MnAs<sub>2</sub>O<sub>6</sub> (P-31m), [11-20] axis strained uniaxially by -0.8% | SevenNet-0 (machine-learned potential) | energy relative to the unstrained cell: 0.464 meV/atom | uniaxial stress, positive in tension: -1.720 GPa
AlGaNAs (Pmm2) | PBEsol | density of states within about 0.2 eV of the Fermi level: 0.168 states/eV per atom | mean Fermi velocity: 4.764 10⁵ m/s
LaGaSe<sub>3</sub> (Pm-3m) | PET-OMAD-S (machine-learned potential) | elastic Debye temperature: 237.2 K
3C-SiC | LDA | energy relative to the R3m structure: 1.16 meV/atom
As<sub>3</sub>InS<sub>3</sub>Se<sub>3</sub> (R3m) | PBE+D3(BJ) | density: 5.162 g/cm³ | mean distance to the nearest neighbour: 2.606 Å | lattice constant a: 3.746 Å | lattice constant c: 53.42 Å | mean distance from the As site to its 6 nearest neighbours: 2.659 Å
PbZnSSe (P3m1) | PBE (remark: without LO-TO splitting) | top optical phonon: 312 cm-1
B3 AlAs, [001] axis strained uniaxially by +2.4% | PBE | mean electron mass: 0.33 m_e; vs observed: unstrained AlAs (zincblende, F-43m): electron mass 0.35 m_e (X minimum)
BaAg2O2 (I41/amd) | GLLB-SC | theoretical smallest direct gap: 3.291 eV
D03 Mn<sub>3</sub>Si | SevenNet-l3i5 (machine-learned potential) | volume: 11.2 Å³/atom; vs observed: volume 11.67 Å³/atom (diffraction)
thortveitite-type In<sub>2</sub>Si<sub>2</sub>O<sub>7</sub>, [100] axis strained uniaxially by +1.2% | PET-OMat-S (machine-learned potential) | volume: 12.5 Å³/atom; vs observed: unstrained In2Si2O7 (C2/m): volume 11.89 Å³/atom (300 K, diffraction)
Ga3AlO6 (Cm), +1.6% uniaxial strain along [010] | PET-MAD-S 1.6+D3(BJ) (machine-learned potential) | energy relative to the unstrained cell: 2.318 meV/atom | uniaxial stress, positive in tension: 4.550 GPa
Sc<sub>2</sub>Cd<sub>3</sub>SnO<sub>8</sub> (Cm) | LDA | volume: 13.4 Å³/atom